Calculated properties

| compound | symmetry | system | experiment | theory | result |
|---|---|---|---|---|---|
| Y₂Pt₅Si₂ | P4/mmm | - | - | PBEsol | lattice parameter a 4.115 Å; c lattice constant 8.927 Å; ρ_calc 13.29 g/cm3; average nearest-neighbor distance ⟨dNN⟩ 2.576 Å |
| InAlTe2 | I4/mcm | started as I4/mcm | - | PBEsol | lattice parameter a 8.322 Å; c lattice constant 6.678 Å; ρ_calc 5.701 g/cm3; average nearest-neighbor distance ⟨dNN⟩ 2.822 Å; shortest interatomic distance involving In 3.339 Å |
| Pd₅Al | Pmmn | - | - | r²SCAN | lattice parameter a 3.874 Å; unit-cell edge length b 8.234 Å; c lattice constant 5.504 Å; ρ_calc 10.58 g/cm3; average nearest-neighbor distance ⟨dNN⟩ 2.705 Å |
| Sn₂Mo₂Se₃Te₅ | Cm | at 8 GPa | - | r2SCAN+rVV10 | lattice parameter a 25.32 Å; unit-cell edge length b 3.424 Å; c lattice constant 6.798 Å; ρ_calc 7.689 g/cm3; average nearest-neighbor distance ⟨dNN⟩ 2.622 Å; average Sn-site bond length (6 nearest neighbors) 2.901 Å |
| Sc₂NiGa₂ | Amm2 | - | - | r²SCAN | lattice parameter a 3.227 Å; unit-cell edge length b 4.159 Å; c lattice constant 12.74 Å; ρ_calc 5.593 g/cm3; average nearest-neighbor distance ⟨dNN⟩ 2.563 Å |
| FeCo₃Ni₂ | Amm2 | - | - | PBEsol | lattice parameter a 3.987 Å; unit-cell edge length b 2.455 Å; c lattice constant 12.87 Å; ρ_calc 9.231 g/cm3; average nearest-neighbor distance ⟨dNN⟩ 2.445 Å |
| Ga₂AlAs₂Sb | P3m1 | - | - | r²SCAN | lattice parameter a 4.116 Å; c lattice constant 20.38 Å; ρ_calc 4.866 g/cm3; average nearest-neighbor distance ⟨dNN⟩ 2.503 Å |
| A-Ce₂O₃ | - | - | a = 3.9, c = 6.1 Å (hexagonal), density = 6.86 g/cm³ (trigonal) | PBEsol | lattice parameter a 3.789 Å; c lattice constant 5.933 Å; ρ_calc 7.389 g/cm3; average nearest-neighbor distance ⟨dNN⟩ 2.357 Å; shortest O–X distance (X in the first shell) 2.290 Å; longest center-to-vertex distance in the O coordination polyhedron 2.622 Å |
| In3Se2S | P3m1 | at 3 GPa | - | r2SCAN+D3(BJ) | lattice parameter a 3.901 Å; c lattice constant 23.89 Å; ρ_calc 5.638 g/cm3; average nearest-neighbor distance ⟨dNN⟩ 2.575 Å |
| NpSeO₅ | - | two-dimensional structure | - | PBEsol | lattice parameter a 4.235 Å; unit-cell edge length b 9.562 Å; average nearest-neighbor distance ⟨dNN⟩ 1.732 Å; thickness t measured between outermost atomic centres 3.241 Å |
| Au4Ag | I4/m | - | - | r²SCAN | lattice parameter a 6.528 Å; c lattice constant 4.108 Å; ρ_calc 16.99 g/cm3; average nearest-neighbor distance ⟨dNN⟩ 2.908 Å |
| YCu₂Ni₂In | P4̄m2 | - | - | r²SCAN | lattice parameter a 5.015 Å; c lattice constant 7.089 Å; ρ_calc 8.349 g/cm3; average nearest-neighbor distance ⟨dNN⟩ 2.621 Å |
| PdPt₂Al | P4/mmm | - | - | PBEsol | lattice parameter a 3.885 Å; c lattice constant 3.821 Å; ρ_calc 15.08 g/cm3; average nearest-neighbor distance ⟨dNN⟩ 2.724 Å |
| Mn₂Ag₂AsS₆ | C2/m | spins ferromagnetic | - | PBEsol | lattice parameter a 5.945 Å; unit-cell edge length b 10.02 Å; c lattice constant 7.154 Å; ρ_calc 4.696 g/cm3; average nearest-neighbor distance ⟨dNN⟩ 2.291 Å; angle β between the conventional lattice vectors a and c 100.1 deg |
| Y₄Rh₃Pt | P4/mmm | +2% biaxial strain in the (110) plane | - | r²SCAN | lattice parameter a 4.846 Å; c lattice constant 7.043 Å; ρ_calc 8.635 g/cm3; average nearest-neighbor distance ⟨dNN⟩ 2.992 Å; shortest Y–X distance (X in the first shell) 2.988 Å; longest center-to-vertex distance in the Y coordination polyhedron 3.003 Å |
| Sr₂AuAsO₆ | C2/m | -1.5% biaxial strain in the (010) plane | - | HSE06 | lattice parameter a 10.49 Å; unit-cell edge length b 5.336 Å; c lattice constant 4.977 Å; ρ_calc 6.976 g/cm3; average nearest-neighbor distance ⟨dNN⟩ 1.971 Å; shortest As–X distance (X in the first shell) 1.764 Å |
| AsS₂ | P2₁ | - | a = 7.916, b = 9.937, c = 7.118 Å (on the paper's own axes) | rev-vdW-DF2 | lattice parameter a 7.039 Å; unit-cell edge length b 9.941 Å; c lattice constant 7.788 Å; ρ_calc 3.530 g/cm3; average nearest-neighbor distance ⟨dNN⟩ 2.206 Å; angle β between the conventional lattice vectors a and c 106.2 deg |
| VO | R3̄m | started as R-3m | VO (rock-salt, Fm-3m): density = 5.758 g/cm³ (287 K) | r²SCAN | lattice parameter a 2.643 Å; ρ_calc 6.386 g/cm3; average nearest-neighbor distance ⟨dNN⟩ 2.097 Å; shortest interatomic distance involving V 2.097 Å |
| MgPbSnTe₃ | P3m1 | +3% uniaxial strain along [0001] | - | HSE06 | lattice parameter a 4.397 Å; c lattice constant 11.22 Å; ρ_calc 6.477 g/cm3; average nearest-neighbor distance ⟨dNN⟩ 3.104 Å; shortest Pb–X distance (X in the first shell) 3.219 Å; longest center-to-vertex distance in the Pb coordination polyhedron 3.300 Å |
| MnCo₄Al₅ | P4/mmm | - | - | PBEsol | lattice parameter a 2.820 Å; c lattice constant 14.46 Å; ρ_calc 6.150 g/cm3; average nearest-neighbor distance ⟨dNN⟩ 2.453 Å |
| SrCaPd2Al4Si2 | C2 | -1.2% biaxial strain in the (100) plane | - | r²SCAN | lattice parameter a 5.977 Å; unit-cell edge length b 10.87 Å; c lattice constant 5.806 Å; ρ_calc 4.450 g/cm3; average nearest-neighbor distance ⟨dNN⟩ 2.628 Å; shortest Ca–X distance (X in the first shell) 3.135 Å |
| InGaZnO₄ | R3m | +1.5% biaxial strain in the (11-20) plane | InGaZnO4 (R-3m): density = 6.1 g/cm³ (single crystal, epitaxial film, X-ray reflectivity) | r²SCAN | lattice parameter a 3.344 Å; c lattice constant 26.19 Å; ρ_calc 6.258 g/cm3; average nearest-neighbor distance ⟨dNN⟩ 1.997 Å; shortest In–X distance (X in the first shell) 2.193 Å; longest center-to-vertex distance in the In coordination polyhedron 2.220 Å |
| CoGe₂ | Cmce | +1% uniaxial strain along [100] | unstrained CoGe2 (face-centered orthorhombic): density = 7.5 g/cm³ | r²SCAN | lattice parameter a 10.90 Å; unit-cell edge length b 5.584 Å; c lattice constant 5.589 Å; ρ_calc 7.976 g/cm3; average nearest-neighbor distance ⟨dNN⟩ 2.449 Å; shortest Co–X distance (X in the first shell) 2.445 Å |
| TaAu₅ | P4/mmm | - | - | PBEsol | lattice parameter a 2.917 Å; c lattice constant 11.98 Å; ρ_calc 18.98 g/cm3; average nearest-neighbor distance ⟨dNN⟩ 2.853 Å |